Calculated properties

Calculations on the (110) surface of cubic ScN (9.6 Å thin film) with DFT (PBE) yield a surface energy of 2.60 J m-2.
With rVV10, we obtain for a sheet of BP (P63/mmc) (3 layers) an ionization potential of 5.21 eV.
With PBE+D3(BJ), we obtain for the point defect Te_I (site 1 of 2) in 4H-CdI₂ (site fraction 1/16) a largest atomic spin magnetic moment of 0.298 μ_B.
With LAK, we obtain for a (010) slab of gallium aluminum phosphide GaAl₂P₃ (~12 Å slab cut parallel to {110} of the cubic parent structure, with Sb occupying the outermost P sites) a computed band-gap energy of 0.52 eV.
Calculations on WMoS₂Te₂ (P3m1, trigonal) with HSE06 hybrid DFT yield a computed largest spacing between adjacent energy levels near the Fermi level of 0.950 eV and a computed energy separation between the highest filled and lowest empty states of 0.950 eV.
With DFT (PBE), we obtain for the Ti-Mo-W-Fe compound TiMo₂WFe₈ (P3m1, trigonal) (remark: doubtful: it includes the strain energy of another functional's geometry) a formation energy from the elements of 0.00 eV per atom.
Calculations on pyrite-type PtBi₂ with r2SCAN meta-GGA yield a volume of 25.9 Å³/atom. Experimentally, it has a volume of 25.09 Å³/atom (diffraction).
With PW91, we obtain for the (001) surface of rock-salt CdSe (8.6 Å thin film) a work function φ of 5.23 eV.
Calculations on a (100) slab of Co-Fe compound CoFe (~8 Å thick, outermost Fe replaced by Pt) with DFT-LDA yield a density of states within about 0.2 eV of the Fermi energy of 1.182 states/eV per atom and a largest atomic spin magnetic moment of 2.773 μ_B.
With PBE+D3(BJ), we obtain for Al₂SbBi (P4mm, tetragonal) a density of states within about 0.4 eV of the Fermi energy of 0.226 states/eV per atom.
With PBEsol+D3(BJ), we obtain for the (11-20) surface of Al₄P₂AsSb (R3m, rhombohedral) (10.1 Å thin film) an ionization potential of 4.92 eV.
Calculations on the point defect V_N⁰ (next to 2 Ge and 2 Si) in Ge₂SiN₄ (Imma, orthorhombic) (28-atom supercell, referenced to the pure elements) with PBE+D3 (remark: doubtful: it includes the strain energy of another functional's geometry) yield a formation energy E_f of 3.26 eV.